First-principles data

LaInV2O8 (I-4m2), on the lattice of LaYV2O8 by DFT-PBEsol (remark: doubtful) => hole mass (harmonic mean over directions) 3.972 m_e
As1 W1 (I4$_1$md), fixed NbAs cell by DFT-PBEsol => mean distance to the nearest neighbour 2.605 Å, mean distance from the W site to its 6 nearest neighbours 2.607 Å
hcp Ni, (11$\bar{2}$0) in-plane biaxial strain of -2.4% by DFT-PBEsol => volume 10 Å³/atom; vs lab value: unstrained Ni (Fm-3m): volume 10.94 Å³/atom (293 K, diffraction)
C2 Sn1 Ti1 (R$\bar{3}$m), (0001) in-plane biaxial strain of -2.4% by DFT-PBE => calculated band gap 0.0 eV
Cd3 Se1 Te2 (Imm2), (010) in-plane biaxial strain of +0.75% by DFT (r2SCAN) => lattice constant a 4.578 Å, lattice constant b 13.53 Å, lattice constant c 6.448 Å, density 5.582 g/cm³, mean distance to the nearest neighbour 2.730 Å, shortest distance from Se to its first shell of neighbours 2.668 Å
Au1 Co1 Mg1 (Amm2) by EAM (force field) (remark: doubtful: it relaxed to a cell whose proportions differ from the given one's by over 8%) => shear modulus (Hill average) 26.14 GPa, Young's modulus (Hill average) 73.22 GPa
Hf1 S1 Se1 (P2/m) by DFT (LDA) => calculated band gap 0.3 eV
Nb1 O3 Sr1 (Imma) by AM05 => density of states at the Fermi level 0.265 states/eV per atom
Mg1 O6 Sr2 W1 (I4/m), (001) in-plane biaxial strain of -2% by DFT-PBE => volume 12 Å³/atom
C1 N3 Nb2 Ti2 (Cmmm), -1.5% [001] uniaxial strain by TPSS => calculated band gap 0.0 eV
cubic Cs$_3$Sb, at a pressure of 2 GPa by PBE0 => calculated band gap 1.9 eV; vs lab value: Cs3Sb (DO3, Fm-3m) at ambient pressure: band gap 1.6 eV
C5 Pb2 Si3 (R3m) by PET-OMAD-S (machine-learned potential) => shear modulus (Hill average) 86.57 GPa, Young's modulus (Hill average) 219.2 GPa, elastic constant C11 289.2 GPa, elastic constant C12 90.70 GPa, elastic constant C13 74.96 GPa, elastic constant C33 347.4 GPa
Tl2In2IClBr2 (P4mm), -3.6% uniaxial strain along [110] by LAK => calculated smallest direct gap 1.914 eV
ordered Mg$_{0.5}$Zn$_{0.5}$O (R$\bar{3}$m) by DFT-PBE => mean electron mass 0.27 m_e
O5 Ti1 W1 (Pmn2$_1$), (001) in-plane biaxial strain of +1% by DFT-PBE => calculated band gap 1.4 eV
Ti3Ni3Al2 (Pm), -1% biaxial strain in the (001) plane by SevenNet-0 (machine-learned potential) => volume 13 Å³/atom
ScGaN2 (R-3m) by rev-vdW-DF2 (remark: without LO-TO splitting) => top optical phonon 626 cm-1
Al1 Ga4 In1 Sb6 (P3m1) by DFT (LDA) => volume 29 Å³/atom
O4 V1 W1 (Pna2$_1$) by PBE+U => net moment 0.5 μB/atom
Hf1 N4 Ta3 (R$\bar{3}$m), at a pressure of 2 GPa by SCAN => calculated band gap 0.0 eV
MgRuSb2 (R3m) by PET-OMat-S (machine-learned potential) (remark: doubtful: it relaxed to a cell whose proportions differ from the given one's by over 8%) => volume 25 Å³/atom
SnVS4 (P-6m2) by MACE-MPA-0 (machine-learned potential) (remark: doubtful: it includes the strain energy of another functional's geometry) => energy of formation -0.4 eV/atom
LuTaO4 (P-4m2) by DFT-PBE => volume 11 Å³/atom; vs lab value: LuTaO4 (P2/c): volume 11.92 Å³/atom (diffraction)
C2 Si1 Ti1 (R3m) by DFT-PBEsol => lattice constant a 3.170 Å, lattice constant c 15.99 Å, density 3.580 g/cm³, mean distance to the nearest neighbour 1.928 Å, shortest distance from Si to its first shell of neighbours 1.901 Å, longest distance from Si to its first shell of neighbours 1.919 Å
Al1 B3 P4 (Imm2) by PBE+D3(BJ) => energy of formation 0.2 eV/atom
fluorite-type PtSn$_2$ (Fm$\bar{3}$m) by rSCAN => density of states within about 0.2 eV of the Fermi level 0.320 states/eV per atom, mean Fermi velocity 9.391 10⁵ m/s
Bi4 O4 Se1 Te1 (Cmmm), -1% [010] uniaxial strain by DFT-PBEsol => volume 19 Å³/atom
Cd1 Pb1 Se1 Te1 (R3m) by hybrid DFT (HSE06) => calculated band gap 0.5 eV
cubic CsPbBr$_3$, [111] axis strained by +1.6%, remaining dimensions unchanged by PW91 => mean electron mass 0.23 m_e
Ga2 Li1 Ru1 (Fm$\bar{3}$m) by PET-OMAD-S (machine-learned potential) => volume 13 Å³/atom; vs lab value: volume 14.03 Å³/atom (diffraction)
Hf2 Pt1 Si4 V1 (Pm), +1% [100] uniaxial strain by SCAN => density of states within about 0.2 eV of the Fermi level 0.485 states/eV per atom
Cs2 F6 Si1 (Fm$\bar{3}$m) by GW (G₀W₀@PBEsol) => calculated smallest direct gap 11.01 eV